We ran r2SCAN meta-GGA on the Mg-Rh-In compound MgRh3In2 (P4/mmm, tetragonal) and found that its cell volume per atom is 15.9 Å3/atom.

When the thallium uranium bromide Tl3UBr6 (P21/c, monoclinic) is calculated with r2SCAN+U, the cell volume per atom is 37.7 Å3/atom.

We ran r2SCAN meta-GGA on LiV2B6 (P6/mmm) and found that its cell volume per atom is 7.8 Å3/atom.

When the La-Pd-Ga compound La3Pd8Ga3 (C2/m, monoclinic) is calculated with r2SCAN meta-GGA, the cell volume per atom is 19.2 Å3/atom.

We ran r2SCAN meta-GGA on the lanthanum cobalt phosphide La2Co12P7 (P-6, hexagonal) and found that its cell volume per atom is 12.5 Å3/atom.

When the Ti-Pd-Pt compound Ti4Pd2Pt3 (C2/m, monoclinic) is calculated with r2SCAN meta-GGA, the cell volume per atom is 15.4 Å3/atom.

We ran r2SCAN meta-GGA on the Dy-Hg compound DyHg (Pm-3m, cubic) and found that its cell volume per atom is 25.1 Å3/atom. In the lab, it shows a volume of 24.84 Å³/atom (diffraction).

We ran r2SCAN meta-GGA on the zirconium ruthenium boride Zr3Ru5B2 (P4/mbm, tetragonal) and found that its cell volume per atom is 14.1 Å3/atom.

When the Cr-Mn-Ga compound CrMn4Ga (C2/m, monoclinic) is calculated with r2SCAN meta-GGA, the cell volume per atom is 14.6 Å3/atom.

We ran r2SCAN+U on the strontium nickel fluoride SrNiF4 (P21/c, monoclinic) and found that its cell volume per atom is 13.6 Å3/atom.

When Y5RuZn4 (P4/mmm) is calculated with r2SCAN meta-GGA, the cell volume per atom is 22.0 Å3/atom.

We ran r2SCAN+rVV10 on Ba6Ga2NF (Fm-3m, cubic) and found that its cell volume per atom is 32.7 Å3/atom.

We ran r2SCAN meta-GGA on the erbium copper oxide Er2Cu2O5 (Pna21, orthorhombic) and found that its cell volume per atom is 12.7 Å3/atom. Experimentally, it has a volume of 12.95 Å³/atom (diffraction).

We ran r2SCAN meta-GGA on the Ag-Au-Ga compound Ag4Au8Ga (Pmm2, orthorhombic) and found that its cell volume per atom is 18.4 Å3/atom.

We ran r2SCAN+U on Ba4CaCu2Fe4F28 (C2, monoclinic) and found that its cell volume per atom is 13.9 Å3/atom.

When CmV(PO4)2 (C2, monoclinic) is calculated with r2SCAN+U, the cell volume per atom is 12.2 Å3/atom.

We ran r2SCAN meta-GGA on the Ca-Mg-Zn compound CaMgZn10 (Pmmm, orthorhombic) and found that its cell volume per atom is 16.5 Å3/atom.

We ran r2SCAN meta-GGA on the zinc indium gallium oxide Zn2InGaO5 (P63/mmc, hexagonal) and found that its cell volume per atom is 11.7 Å3/atom.

We ran r2SCAN meta-GGA on the calcium yttrium nickel phosphide CaYNi4P4 (P4/mmm, tetragonal) and found that its cell volume per atom is 14.0 Å3/atom.

We ran r2SCAN meta-GGA on the chromium iron phosphide CrFe3P4 (Pm, monoclinic) and found that its cell volume per atom is 11.7 Å3/atom.

We ran r2SCAN meta-GGA on the Sc-Sn compound Sc2Sn (Pnma, orthorhombic) and found that its cell volume per atom is 23.0 Å3/atom.

We ran r2SCAN meta-GGA on the Mg-Hf-Co-Rh compound MgHfCoRh (P4mm, tetragonal) and found that its cell volume per atom is 15.5 Å3/atom.

We ran r2SCAN+rVV10 on TlRuBrCl6 (P1, triclinic) and found that its cell volume per atom is 29.1 Å3/atom.

We ran r2SCAN meta-GGA on the Y-Mg-Au-Zn compound Y3Mg3AuZn2 (P-62m, hexagonal) and found that its cell volume per atom is 22.7 Å3/atom.